First-principles data

* ZrCl4 (P2/c), -2.4% uniaxial strain along [100]: PBE+D3(BJ) cell volume per atom 27.3 Å³ per atom; vs observed: unstrained ZrCl4 (P2/c): volume 27.82 Å³/atom (diffraction)
* Pb$_{2}$LaNbO$_{6}$ (C2/m, no. 12), -0.5% biaxial strain in the (010) plane: PBE cell volume per atom 15.8 Å³ per atom